Computed values

With PBEsol, we obtain for Mo3CrN4 (C2/m) (+1% uniaxial strain along [0001]) a lattice constant a of 4.846 Å, a lattice constant b of 2.793 Å, a lattice constant c of 11.10 Å, a density of 8.748 g/cm³, a mean distance to the nearest neighbour of 2.113 Å and a shortest distance from Mo to its first shell of neighbours of 2.158 Å.
Calculations on SrMg2Tl (P4/mmm, #123) with PBEsol yield a lattice constant a of 3.914 Å, a lattice constant c of 7.509 Å, a density of 4.918 g/cm³ and a mean distance to the nearest neighbour of 3.224 Å.
With PBE+D3(BJ), we obtain for MoReS4 (P-6m2) (at 4 GPa) a lattice constant a of 3.095 Å, a lattice constant c of 11.58 Å, a density of 7.093 g/cm³, a mean distance to the nearest neighbour of 2.388 Å, a shortest distance from Mo to its first shell of neighbours of 2.385 Å and a longest distance from Mo to its first shell of neighbours of 2.385 Å.
Calculations on TaV3O8 (Amm2, #38) (under uniaxial strain of -0.5% in the [010] direction) with PBEsol yield a lattice constant a of 5.923 Å, a lattice constant b of 5.692 Å, a lattice constant c of 8.528 Å, a density of 5.334 g/cm³, a mean distance to the nearest neighbour of 1.819 Å and a shortest distance from V to its first shell of neighbours of 1.681 Å.
Calculations on a 2D sheet of InGaSe2 (uniaxial strain ε_xx = +1.6%, x ∥ shortest lattice vector) with PBEsol yield a lattice constant a of 3.923 Å, a lattice constant b of 20.04 Å, a mean distance to the nearest neighbour of 2.519 Å, a height between the outermost atoms of 5.266 Å, a shortest distance from Ga to its first shell of neighbours of 2.452 Å and a longest distance from Ga to its first shell of neighbours of 2.604 Å.
Calculations on HfSiC2 (R3m, #160) (biaxially strained by +2.25% in the (0001) plane) with PBE yield a lattice constant a of 3.384 Å, a lattice constant c of 16.59 Å, a density of 6.980 g/cm³, a mean distance to the nearest neighbour of 1.989 Å, a shortest distance from Hf to its first shell of neighbours of 2.126 Å and a longest distance from Hf to its first shell of neighbours of 2.212 Å.
With PBEsol, we obtain for HfGe2SiO8 (Pm, #6) a lattice constant a of 4.465 Å, a lattice constant b of 2.919 Å, a lattice constant c of 8.996 Å, a density of 6.796 g/cm³, a mean distance to the nearest neighbour of 1.870 Å and a β of the conventional cell of 90.58 °.
With r2SCAN, we obtain for Ti6CN5 (P2/m) (+3% uniaxial strain along [010]) a lattice constant a of 5.181 Å, a lattice constant b of 3.100 Å, a lattice constant c of 7.315 Å, a density of 5.220 g/cm³, a mean distance to the nearest neighbour of 2.109 Å and a shortest distance from N to its first shell of neighbours of 2.106 Å.
Calculations on CuSnO2 (P4mm, #99) (pressurized to 2 GPa) with r2SCAN+D3(BJ) yield a lattice constant a of 3.804 Å, a lattice constant c of 3.989 Å, a density of 6.163 g/cm³, a mean distance to the nearest neighbour of 2.007 Å and a mean distance from the Cu site to its 4 nearest neighbours of 1.935 Å.
Calculations on TaNbP2 (Cm, #8) with PBE yield a lattice constant a of 11.90 Å, a lattice constant b of 3.336 Å, a lattice constant c of 6.690 Å, a density of 8.750 g/cm³, a mean distance to the nearest neighbour of 2.537 Å and a β of the conventional cell of 106.3 °.
With PBE+D3(BJ), we obtain for NbSeTe (P-6m2, #187) a lattice constant a of 3.495 Å, a lattice constant c of 13.13 Å, a density of 7.160 g/cm³, a mean distance to the nearest neighbour of 2.694 Å, a shortest distance from Nb to its first shell of neighbours of 2.608 Å and a longest distance from Nb to its first shell of neighbours of 2.780 Å.
With PBE+U, we obtain for Pb2SnV6O18 (R3m, #160) a lattice constant a of 10.04 Å and a lattice constant c of 12.23 Å.
With PBE, we obtain for Al2B3N5 (Cm, #8) (biaxially strained by -4.5% in the (001) plane) a lattice constant a of 5.520 Å, a lattice constant b of 2.551 Å, a lattice constant c of 11.75 Å, a density of 3.142 g/cm³, a mean distance to the nearest neighbour of 1.534 Å and a shortest distance from N to its first shell of neighbours of 1.450 Å.
Calculations on Mn3SnC (Pm-3m, #221) (biaxially strained by -1.2% in the (111) plane) with PBEsol yield a lattice constant a of 3.824 Å, a density of 8.777 g/cm³, a mean distance to the nearest neighbour of 2.067 Å, a shortest distance from Mn to its first shell of neighbours of 1.912 Å, a longest distance from Mn to its first shell of neighbours of 1.912 Å and a strain normal to the (111) plane of 1.005 %. As measured, unstrained Mn3SnC (cubic antiperovskite, Pm-3m) has a = 3.989 Å (powder, 300 K, x-ray diffraction).
With rev-vdW-DF2, we obtain for Ge4SSe2Te (Pm, #6) a lattice constant a of 4.458 Å, a lattice constant b of 3.917 Å, a lattice constant c of 11.05 Å, a density of 5.233 g/cm³, a mean distance to the nearest neighbour of 2.560 Å and a β of the conventional cell of 90.65 °.
With rev-vdW-DF2, we obtain for GeSb2Te4 (R3m) (+3% uniaxial strain along [1-100]) a lattice constant a of 4.368 Å, a lattice constant c of 40.74 Å, a density of 6.230 g/cm³, a mean distance to the nearest neighbour of 2.994 Å, a shortest distance from Te to its first shell of neighbours of 2.852 Å and a longest distance from Te to its first shell of neighbours of 3.266 Å. As measured, unstrained GeSb2Te4 (stable, layered, R-3m) has a density of 6.467 g/cm³ (calculated from lattice parameters).
With PBE, we obtain for Ni3In2S2 shandite (under uniaxial strain of +3% in the [0001] direction) a lattice constant a of 5.396 Å, a lattice constant c of 14.05 Å, a density of 6.606 g/cm³, a mean distance to the nearest neighbour of 2.341 Å, a shortest distance from S to its first shell of neighbours of 2.175 Å and a longest distance from S to its first shell of neighbours of 2.175 Å. As measured, unstrained Ni3In2S2 (R-3m) has a = 5.371, c = 13.563 Å (293 K, X-ray diffraction).
Calculations on La2ScAlO6 (P4/mmm, #123) (pressurized to 10 GPa) with PBEsol yield a lattice constant a of 5.397 Å, a lattice constant c of 3.878 Å, a density of 6.553 g/cm³, a mean distance to the nearest neighbour of 2.032 Å, a shortest distance from Al to its first shell of neighbours of 1.822 Å and a longest distance from Al to its first shell of neighbours of 1.939 Å.
Calculations on Li2TaNbS6 (R3, #146) (biaxially strained by -2% in the (0001) plane) with PBE yield a lattice constant a of 6.188 Å, a lattice constant c of 17.18 Å, a density of 4.198 g/cm³, a mean distance to the nearest neighbour of 2.359 Å, a shortest distance from Ta to its first shell of neighbours of 2.324 Å and a longest distance from Ta to its first shell of neighbours of 2.598 Å.
With PBEsol, we obtain for Co8Si3Ge (Pm, #6) a lattice constant a of 4.845 Å, a lattice constant b of 3.692 Å, a lattice constant c of 7.017 Å, a density of 8.314 g/cm³, a mean distance to the nearest neighbour of 2.294 Å and a β of the conventional cell of 90.13 °.
Calculations on PbBi (P4/mmm, #123) (biaxially strained by -1% in the (110) plane) with PBE (remark: doubtful: the k-mesh, or the interpolation on it, may be too coarse) yield a lattice constant a of 3.545 Å, a lattice constant c of 5.121 Å, a mean distance to the nearest neighbour of 3.545 Å, a shortest distance from Pb to its first shell of neighbours of 3.545 Å, a longest distance from Pb to its first shell of neighbours of 3.606 Å and a strain normal to the (110) plane of 1.605 %.
Calculations on InVTe4 (P2/m) with PBE+D3(BJ) yield a lattice constant a of 6.028 Å, a lattice constant b of 3.656 Å, a lattice constant c of 7.433 Å, a density of 6.903 g/cm³, a mean distance to the nearest neighbour of 2.722 Å and a β of the conventional cell of 96.75 °.
With r2SCAN, we obtain for GeSb2S2Te2 (I-4m2) a lattice constant a of 5.766 Å, a lattice constant c of 11.86 Å, a density of 5.352 g/cm³ and a mean distance to the nearest neighbour of 2.831 Å.
Calculations on Bi5Sb3 (R3m, #160) with r2SCAN yield a lattice constant a of 8.943 Å, a lattice constant c of 12.12 Å, a density of 8.370 g/cm³, a mean distance to the nearest neighbour of 3.005 Å, a shortest distance from Sb to its first shell of neighbours of 2.996 Å and a longest distance from Sb to its first shell of neighbours of 3.005 Å.
With PBE, we obtain for InGaP2 (P3m1, #156) (biaxially strained by +3% in the (0001) plane) a lattice constant a of 4.163 Å, a lattice constant c of 13.19 Å, a density of 4.134 g/cm³, a mean distance to the nearest neighbour of 2.476 Å, a shortest distance from In to its first shell of neighbours of 2.564 Å and a longest distance from In to its first shell of neighbours of 2.588 Å.
With PBE, we obtain for In2PSb (R-3m, #166) a lattice constant a of 4.003 Å, a lattice constant c of 21.67 Å, a density of 6.335 g/cm³ and a mean distance to the nearest neighbour of 2.855 Å.
Calculations on Cd4HgTe5 (I-4) with PBEsol yield a lattice constant a of 10.27 Å, a lattice constant c of 6.492 Å, a density of 6.252 g/cm³ and a mean distance to the nearest neighbour of 2.810 Å.
Calculations on ScInAl2N4 (P3m1, #156) (pressurized to 1.5 GPa) with PBEsol yield a lattice constant a of 3.298 Å, a lattice constant c of 10.60 Å, a density of 4.486 g/cm³, a mean distance to the nearest neighbour of 1.959 Å, a shortest distance from In to its first shell of neighbours of 2.088 Å and a longest distance from In to its first shell of neighbours of 2.195 Å.
With PBE, we obtain for ZnHfO3 (R3c, #161) (biaxially strained by -2% in the (11-20) plane) a lattice constant a of 5.272 Å, a lattice constant c of 14.17 Å, a density of 8.374 g/cm³, a mean distance to the nearest neighbour of 2.010 Å, a shortest distance from Hf to its first shell of neighbours of 2.042 Å and a longest distance from Hf to its first shell of neighbours of 2.137 Å.
Calculations on ilmenite-type MnSnO3 (biaxially strained by +3% in the (0001) plane) with PBEsol yield a lattice constant a of 5.523 Å, a lattice constant c of 13.93 Å, a density of 6.003 g/cm³, a mean distance to the nearest neighbour of 2.093 Å, a shortest distance from Mn to its first shell of neighbours of 2.115 Å and a longest distance from Mn to its first shell of neighbours of 2.343 Å. In the lab, unstrained MnSnO3 (R-3) shows a = 5.359, c = 14.505 Å (diffraction).
With PBE, we obtain for PtNi2Cu4 (R3m, #160) (under uniaxial strain of +2% in the [0001] direction) a lattice constant a of 2.604 Å, a lattice constant c of 44.73 Å, a density of 10.75 g/cm³, a mean distance to the nearest neighbour of 2.556 Å, a shortest distance from Cu to its first shell of neighbours of 2.537 Å and a longest distance from Cu to its first shell of neighbours of 2.749 Å.
With PBE, we obtain for Nb2VCo6Ni3 (P63mc, #186) a lattice constant a of 4.678 Å and a lattice constant c of 15.40 Å.